sulvanite-type Cu3VTe4: theory against experiment

Lattice constant a: calculated: r2SCAN 5.906 Å; PBEsol 5.801 Å | experiment: 5.859 Å (powder)